DFT results

Compound & Symmetry & System & Method & Remark & Volume [Å³ per atom] & measured \\
\hline
Mg4ZnO5 & Immm & at 4 GPa & PBEsol & - & 9.2 & - \\
Al$_{2}$InNAs$_{2}$ & I$\bar{4}$m2, no. 119 & (001) biaxial strain, ε = +2% & MS2 & - & 19.3 & - \\
LuLaCN$_{2}$O$_{2}$ & P3m1, no. 156 & - & r2SCAN & - & 14.9 & - \\
Mn2RhIn & F-43m & - & AM05 & not the ground state & 15.0 & - \\
NaLi2Nb3O6 & Cm & - & PBEsol & - & 10.1 & - \\
CdAlBiS & R3m & - & LDA & - & 27.1 & - \\
ordered Al$_{0.6}$Ga$_{0.4}$Sb$_{0.4}$As$_{0.6}$ & Cm, no. 8 & (001) biaxial strain, ε = -0.5% & HSE06 & - & 25.1 & - \\
wolframite-type TaScO$_{4}$ & - & [010] axis strained uniaxially by -2% & HSE06 & - & 11.5 & - \\
GeTe & Cmcm & - & PET-MAD-S 1.6 (machine-learned potential) & - & 27.1 & GeTe (Fm-3m): volume 27.27 Å³/atom (diffraction) \\
Zn$_{5}$Zr & Cmmm, no. 65 & - & HSE06 & - & 16.2 & - \\
VRuCoSi3 & R3m & at 12 GPa & SevenNet-l3i5 (machine-learned potential) & - & 13.2 & - \\
PbCaSe$_{2}$ & P4/mmm, no. 123 & - & r2SCAN & - & 28.0 & - \\
PtRu$_{2}$W & P4/mmm, no. 123 & - & WC & - & 14.3 & - \\
infinite-layer CuCaO$_{2}$ & - & - & LDA & - & 11.0 & - \\
SnMgO$_{2}$ & I4mm, no. 107 & (100) biaxial strain, ε = -0.5% & LDA & - & 16.4 & - \\
Tl2PdHgBr6 & C2/m & - & SevenNet-l3i5 (machine-learned potential) & - & 37.3 & - \\
Sr2CaSnTe2Se2 & P2/m & - & PBEsol & - & 31.1 & - \\
Ru$_{2}$LiSi & Fm$\bar{3}$m, no. 225 & - & mBEEF & - & 11.7 & - \\
NbCa$_{5}$O$_{6}$ & C2/m, no. 12 & [100] axis strained uniaxially by +2.4% & PBEsol & - & 12.9 & - \\
AlKSe$_{2}$ & I$\bar{4}$2d, no. 122 & - & r2SCAN & - & 28.7 & - \\
ordered Ga$_{0.4}$Al$_{0.6}$N & Imm2, no. 44 & under 10 GPa pressure & PBEsol & - & 10.3 & - \\
Ba2TaS2Se2 & I4/mmm & - & HSE06 & - & 27.0 & - \\
Au$_{2}$Pt$_{3}$ & P$\bar{3}$m1, no. 164 & (11$\bar{2}$0) biaxial strain, ε = +3% & EAM (force field) & - & 17.1 & - \\
ordered CuIn$_{0.5}$Ga$_{0.5}$Se$_{2}$ & I$\bar{4}$, no. 82 & [110] axis strained uniaxially by -1% & r2SCAN & - & 23.1 & - \\